{"compound": "tetragonal B2 Ge1 V5", "space_group": "I4/mcm", "method": "PBEsol+U", "density of electronic states g(E) within roughly 0.4 eV on either side of the Fermi level [states/eV per atom]": 0.461}
{"compound": "AsTe2", "space_group": "P21", "system": "neutral Te vacancy (site 1 of 4), 36-atom cell", "method": "rVV10", "density of electronic states g(E) within roughly 0.4 eV on either side of the Fermi level [states/eV per atom]": 0.364}
{"compound": "MgTiPdIn", "space_group": "P4mm", "system": "neutral Ti-on-In antisite, 32-atom cell", "method": "DFT-r2SCAN", "density of electronic states g(E) within roughly 0.4 eV on either side of the Fermi level [states/eV per atom]": 0.755}
{"compound": "trigonal Ag3 Al5", "space_group": "P3m1", "method": "r2SCAN+SOC", "density of electronic states g(E) within roughly 0.4 eV on either side of the Fermi level [states/eV per atom]": 0.337}
{"compound": "L21 Co2FeAl", "method": "r2SCAN+rVV10", "density of electronic states g(E) within roughly 0.4 eV on either side of the Fermi level [states/eV per atom]": 0.365, "spin polarization near the Fermi level [%]": 0.28, "max. atomic spin moment m_s [μB]": 2.942, "expt.": "CoFe0.5Al0.5 (Pm-3m): ordered moment 2.68 μB (film, 10 nm, for Fe, 300 K, XMCD sum rules)"}
{"compound": "cubic Mn1 Ni7", "space_group": "Fm-3m", "method": "DFT-PBEsol", "density of electronic states g(E) within roughly 0.4 eV on either side of the Fermi level [states/eV per atom]": 1.257, "spin polarization near the Fermi level [%]": -39.68, "max. atomic spin moment m_s [μB]": 3.155}
{"compound": "trigonal Si1 Ta1 Ti1", "space_group": "P31m", "system": "neutral titanium-on-tantalum antisite, supercell size: 27 atoms", "method": "DFT-r2SCAN", "density of electronic states g(E) within roughly 0.4 eV on either side of the Fermi level [states/eV per atom]": 0.716}
{"compound": "tetragonal Nb1 Ta4 W11", "space_group": "P-4m2", "system": "neutral tungsten monovacancy (site 1 of 7), supercell size: 32 atoms", "method": "DFT-HSE06", "density of electronic states g(E) within roughly 0.4 eV on either side of the Fermi level [states/eV per atom]": 0.491}
{"compound": "tetragonal Cu1 Ir2 Zn5", "space_group": "I4/mmm", "system": "rhodium-for-iridium substitution, 1/8 substitution", "method": "r2SCAN-L", "density of electronic states g(E) within roughly 0.4 eV on either side of the Fermi level [states/eV per atom]": 0.339}
{"compound": "Ni2AuSn4", "space_group": "R-3m", "system": "Cd substituting for Au, 1 in 4", "method": "SOGGA", "density of electronic states g(E) within roughly 0.4 eV on either side of the Fermi level [states/eV per atom]": 0.394}
{"compound": "tetragonal Cu1 Pt6 Sb1", "space_group": "P4/mmm", "system": "zinc-for-platinum substitution (next to 4 Cu and 8 Pt), 1/24 substitution", "method": "DFT-PBEsol", "density of electronic states g(E) within roughly 0.4 eV on either side of the Fermi level [states/eV per atom]": 0.684}
{"compound": "cubic Ga1 Ir1 Rh1 Zn1", "space_group": "F-43m", "method": "SOGGA", "density of electronic states g(E) within roughly 0.4 eV on either side of the Fermi level [states/eV per atom]": 0.295}
{"compound": "trigonal Pt3 Se8 Sn1", "space_group": "P-3m1", "method": "r2SCAN+D3(BJ)-ATM+SOC", "density of electronic states g(E) within roughly 0.4 eV on either side of the Fermi level [states/eV per atom]": 0.140}
{"compound": "Co2AlSi2", "space_group": "P-3m1", "method": "rev-vdW-DF2", "density of electronic states g(E) within roughly 0.4 eV on either side of the Fermi level [states/eV per atom]": 0.330}
{"compound": "HfNb2C2", "space_group": "C2/m", "system": "Mo substituting for Nb, 1 in 14", "method": "HISS", "density of electronic states g(E) within roughly 0.4 eV on either side of the Fermi level [states/eV per atom]": 0.219}
{"compound": "Sc2ZrPd3", "space_group": "P4/mmm", "method": "DFT-r2SCAN", "density of electronic states g(E) within roughly 0.4 eV on either side of the Fermi level [states/eV per atom]": 0.815}